Calculated properties

Sn3SeTe2 (P-3m1), (0001) in-plane biaxial strain of -0.75% by r²SCAN → mean atomic volume 30 Å3/atom
Ga4TeSeS2 (P3m1) by PBE+D3(BJ) → mean atomic volume 24 Å3/atom
Bi2O2Te (I4/mmm) by WC → mean atomic volume 20 Å3/atom
Pb2HfTiO6 (P4/mmm), under an applied pressure of 3 GPa by GGA-PBEsol → mean atomic volume 13 Å3/atom
Pb6SSe2Te3 (C2/m) by GGA-PBE → mean atomic volume 32 Å3/atom
ScGaO3 (P63/mmc) by vdW-DF2 → mean atomic volume 12 Å3/atom
Sn5SbAs6 (Cm), (100) in-plane biaxial strain of -1% by PET-OMAD-S (machine-learned potential) → mean atomic volume 24 Å3/atom
ordered Mg0.5Zn0.5O (P4/mmm) by PET-OMAD-S+D3(BJ) (machine-learned potential) → mean atomic volume 9 Å3/atom
HfSi5N8 (I-4) by PET-MAD-S 1.6 (machine-learned potential) → mean atomic volume 10 Å3/atom
GaP (R-3m) by MACE-MPA-0 (machine-learned potential) → mean atomic volume 21 Å3/atom; vs experiment: GaP (F-43m): volume = 20.24 Å³/atom (diffraction)
ordered AlSe0.75S0.25 (P3m1) by r2SCAN+D3(BJ) → mean atomic volume 24 Å3/atom
InGa2AlP4 (Pm) by PET-OMat-S (machine-learned potential) → mean atomic volume 22 Å3/atom
BaSrTi2O6 (Amm2), (001) in-plane biaxial strain of -1.2% by GGA-PBEsol → mean atomic volume 12 Å3/atom
Ag2Cu3NiSn2 (R3m), under an applied pressure of 3 GPa by MACE-MPA-0 (machine-learned potential) → mean atomic volume 16 Å3/atom
ordered Pd2Ge0.5Si0.5 (P-6), (0001) in-plane biaxial strain of -0.5% by PET-OMAD-S (machine-learned potential) → mean atomic volume 14 Å3/atom
Ba2ZrTiO6 (P4/mmm) by r²SCAN → mean atomic volume 14 Å3/atom
MoSnTe4 (P-6m2) by rev-vdW-DF2 → mean atomic volume 28 Å3/atom
Ga5BAs6 (P3m1) by SevenNet-l3i5 (machine-learned potential) → mean atomic volume 22 Å3/atom
SnSi3C2Ge2 (Cm) by GGA-PBE → mean atomic volume 17 Å3/atom
BiSb (P21/m) by GGA-PBE → mean atomic volume 35 Å3/atom
Si2TiO6 (I4/mmm) by MACE-MPA-0 (machine-learned potential) → mean atomic volume 8 Å3/atom
GeY2Sb2Te7 (P3m1), (0001) in-plane biaxial strain of -1.5% by rev-vdW-DF2 → mean atomic volume 31 Å3/atom
Cd7S2Se5 (R3m) by MACE-MPA-0 (machine-learned potential) → mean atomic volume 29 Å3/atom
MnZn4 (Im-3m), +2% uniaxial strain along [001] by GGA-PBE (remark: not the ground state) → mean atomic volume 18 Å3/atom